Calculated properties

* IrPdSi2 in No. 31: WC mean density of states in a window of roughly ±0.2 eV centred on E_F 0.182 states/eV per atom
* SnGeSi in Cm, +2.4% biaxial strain in the (100) plane: PET-OMat-S (machine-learned potential) atomic volume 27 Å³/atom
* TiW6 in No. 69, (001) in-plane biaxial strain of +1.2%: DFT (PBEsol) mean density of states in a window of roughly ±0.2 eV centred on E_F 0.598 states/eV per atom, elastic strain energy 6.704 meV/atom, average in-plane normal stress (+ tensile, − compressive) 5.663 GPa
* Mo2SSe3 in P3m1, +1.2% uniaxial strain along [0001]: GFN1-xTB (tight binding) (remark: doubtful: it relaxed to a cell whose proportions differ from the given one's by over 8%) atomic volume 20 Å³/atom
* stannous selenide (SnSe) in No. 216: PET-OMAD-S (machine-learned potential) E_form -0.1 eV per atom; vs experimental value: SnSe (Pnma): formation enthalpy = -88.7 kJ/mol (298.15 K)
* GeBi2Sb2Te7 in No. 156, (0001) in-plane biaxial strain of +3%: rev-vdW-DF2 (0001) out-of-plane strain -3.220 %
* yttrium indate (YInO3) in No. 155: DFT (PBEsol) shear modulus (VRH average) 59.69 GPa, isotropic Young's modulus in the Voigt–Reuss–Hill (VRH) scheme 158.9 GPa, single-crystal elastic constant C11 260.9 GPa, single-crystal elastic constant C12 137.4 GPa, single-crystal elastic constant C13 111.0 GPa
* InAuO in No. 111: DFT-LDA (remark: doubtful: it includes the strain energy of another functional's geometry) E_form -0.2 eV per atom
* Hf2Ti3N5 in No. 166, +2% biaxial strain in (0001), no Poisson relaxation: DFT (PBE) average distance from each atom to its closest neighbor 2.208 Å, minimum first-shell coordination distance d_min of N 2.160 Å, maximum first-shell bond length around nitrogen 2.245 Å
* SnSiO4 in Cmmm, -1.5% biaxial strain in the (001) plane: rigid-ion Morse (force field) elastic strain energy 7.144 meV/atom, average in-plane normal stress (+ tensile, − compressive) -7.700 GPa
* BiAlO3 in R3m: PBE+D3(BJ) E_form -1.5 eV per atom
* WMo3O12, free-standing 2D crystal, biaxial in-plane strain ε = -2%: DFT (PBE) (remark: doubtful) CBM depth below vacuum 7.1 eV
* SbVC2 in No. 186: revPBE mean density of states in a window of roughly ±0.2 eV centred on E_F 0.586 states/eV per atom
* SnGeRhVTe6, free-standing 2D crystal: MACE-MPA-0 (machine-learned potential) E_form -0.2 eV per atom
* TiWSi4 in No. 38: DFT (PBEsol) atomic volume 14 Å³/atom
* Sc5Nb in No. 25: PET-OMAD-S (machine-learned potential) E_form 0.1 eV per atom
* hexagonal yttrium sesquioxide in No. 164: HSE06@PBE calculated band gap 5.9 eV; vs experimental value: Y2O3 (Ia-3): band gap = 5.6 eV (approximate value)
* ZnSnO2 in No. 99: PBE+rVV10L CBM effective mass 0.34 m₀
* cubic sodium wolframate: DFT (PBE) E_form -2.2 eV per atom; vs experimental value: formation enthalpy = -1547 kJ/mol
* KNaH2Se2 in No. 6: DFT (PBE) density 2.536 g/cc, average distance from each atom to its closest neighbor 1.985 Å, unit cell dimension a 4.344 Å, cell parameter along the b axis 5.164 Å, c-axis lattice parameter 6.585 Å, lattice angle β of the conventional cell 100.2 degrees
* monoclinic WO3 in P21/c, -2% uniaxial strain along [010]: DFT (PBEsol) unit cell dimension a 7.582 Å, cell parameter along the b axis 7.348 Å, c-axis lattice parameter 7.705 Å, density 7.176 g/cc, average distance from each atom to its closest neighbor 1.811 Å, minimum first-shell coordination distance d_min of W 1.784 Å; vs experimental value: WO3 (monoclinic, P21/c): a = 7.297, b = 7.528, c = 7.68 Å (powder, P21/n setting, XRD Rietveld refinement, on the paper's own axes); unstrained WO3 (P21/c): density = 7.16 g/cm³ (specific gravity)
* Bi2SbGaTe6 in No. 8, +1.5% biaxial strain in (100), no Poisson relaxation: rev-vdW-DF2 (remark: doubtful) mean density of states in a window of roughly ±0.2 eV centred on E_F 0.126 states/eV per atom
* Hg2SeTe in No. 115, sheared by +1.8% between the [110] and [001] axes: DFT (PBE) elastic strain energy 0.586 meV/atom, shear stress component 0.321 GPa
* Al2PAs in R3m, -0.5% uniaxial strain along [1-100]: GFN1-xTB (tight binding) atomic volume 21 Å³/atom
* Al7Te10 in R32: DFT (PBE) E_form -0.4 eV per atom
* cadmoselite (cadmium(II) selenide): DFT (PBEsol) atomic volume 28 Å³/atom; vs experimental value: volume = 28.05 Å³/atom (diffraction)
* Li3Ni3AgO8 in No. 166, (0001) in-plane biaxial strain of +3%: DFT (PBE) near-E_F spin polarization 50.01 %, highest spin moment of any atom 0.614 Bohr magnetons
* cubic sodium metatantalate, (001) in-plane biaxial strain of +1%: SevenNet-0 (machine-learned potential) elastic strain energy 3.615 meV/atom, average in-plane normal stress (+ tensile, − compressive) 4.500 GPa
* C15 HfZn2: DFT (PBE) density 10.36 g/cc, average distance from each atom to its closest neighbor 2.747 Å, unit cell dimension a 7.346 Å, mean distance between the hafnium site and the 16 closest atoms 3.079 Å; vs experimental value: a = 7.32 Å (diffraction)
* Fe5Co6Pt2Cu in No. 99: r2SCAN meta-GGA (remark: doubtful: it includes the strain energy of another functional's geometry) E_form -0.2 eV per atom
* Sr3Mo2O9 in No. 167: DFT-LDA (remark: doubtful) E_form -2.9 eV per atom
* beta-quartz germanium(IV) oxide in No. 180, P = 12 GPa: DFT (PBEsol) CBM effective mass 0.41 m₀